Simulation summary

formula, symmetry, theory, V/N [Å3/atom], lab value
YbI₃O₉, P2₁/c, r2SCAN, 15.3, -
Ir₃Ce, P6₃/mmc, r2SCAN, 17.8, Ir3Ce (R-3m): volume 17.65 Å³/atom (diffraction)